Calculated properties

CdHg3Te4 in I-42m by hybrid DFT (HSE06) → mean atomic volume 35.3 Å3/atom
Hg4Sn2S3Te3 in P3m1 by mTASK → density of states N(E) averaged over approximately EF ± 0.4 eV 0.252 states/eV per atom
Hf3TaAl2C2 in P-3m1, P-3m1 ordering, 17% unlike pairs by LAK → density of states N(E) averaged over approximately EF ± 0.4 eV 0.282 states/eV per atom
SnTiCl6 in Fm-3m by DFT (LDA) → mh* (harmonic average over directions) 0.327 mₑ, Voigt–Reuss–Hill shear modulus 10.22 GPa, E_VRH 28.12 GPa, second-order elastic constant C11 96.03 GPa, second-order elastic constant C12 8.29 GPa
K2CdSiTe4 in Fmm2, ε_biax = +0.75% in the (010) plane by hybrid DFT (HSE06) (remark: doubtful) → CBM effective mass 0.60 mₑ
C10H8Br2Cl2N2Pd in P-1, under 0.5 GPa by r2SCAN+D3(BJ) → calculated electronic band gap 2.79 eV
La5RuSe4 in I4/m by rMS-RPBEl → calculated electronic band gap 0.00 eV
Cd5BeS3Te3 in Cm by DFT (LDA) → calculated lowest direct bandgap 0.564 eV
MnPd2Al4 in R-3m by BEEF-vdW → net magnetic moment μ 0.26 μB/atom
FeBr2 in C2/m by r2SCAN+rVV10 (remark: not the ground state) → mean atomic volume 25.0 Å3/atom; vs lab value: FeBr2 (P-3m1): volume 25.63 Å³/atom (293 K, diffraction)
Sn3Br2I4 in P-3m1, at 2 GPa by rev-vdW-DF2 → mean atomic volume 35.2 Å3/atom
ScSi2 in P6/mmm by hybrid DFT (HSE06) (remark: doubtful: it includes the strain energy of another functional's geometry) → ΔHf -0.36 eV/atom
Mg3Sn2ZnO6 in P4mm, under 6 GPa by MACE-MPA-0+D3(BJ) (machine-learned potential) → mean atomic volume 13.5 Å3/atom
NaBiTi2O6 in C2/c by DFT (r2SCAN) → mean atomic volume 15.5 Å3/atom
Au8AgSn2 in C2/m by OFR2 → density of states N(E) averaged over approximately EF ± 0.4 eV 0.289 states/eV per atom
In6GaP7 in R3 by SevenNet-l3i5+D3(BJ) (machine-learned potential) → Voigt–Reuss–Hill shear modulus 35.18 GPa, E_VRH 88.76 GPa, second-order elastic constant C11 112.3 GPa, second-order elastic constant C12 39.04 GPa, second-order elastic constant C13 34.92 GPa, second-order elastic constant C33 116.1 GPa
Ba2InP2 in Cmc2_1, ε_biax = +1.5% in the (001) plane, all other strains zero by DFT (PBEsol) → calculated electronic band gap 0.00 eV
Zr2VN3 in Immm, +1% [100] uniaxial strain by DFT (r2SCAN) → density of states N(E) averaged over approximately EF ± 0.2 eV 0.349 states/eV per atom, spin polarisation in the vicinity of the Fermi level 31.43 %, maximum local spin moment 1.984 Bohr magnetons
Mg2Nb2O7 in C2/m by DFT (PBEsol) → calculated electronic band gap 3.47 eV
double perovskite Sr2MgReO6 by LAK → net magnetic moment μ 0.10 μB/atom
MgMnCuPt in F-43m by rMS-RPBEl (remark: not the ground state) → mean atomic volume 14.8 Å3/atom
AuCuS in Cmcm by optPBE-vdW → ΔHf -0.15 eV/atom
Rh3Cd2In in P4/mmm by hybrid DFT (HSE06) → min. optical phonon freq. at Γ (imag. as negative) 94.36 cm-1
AmNTe in P4/nmm by rVV10 → net magnetic moment μ 1.55 μB/atom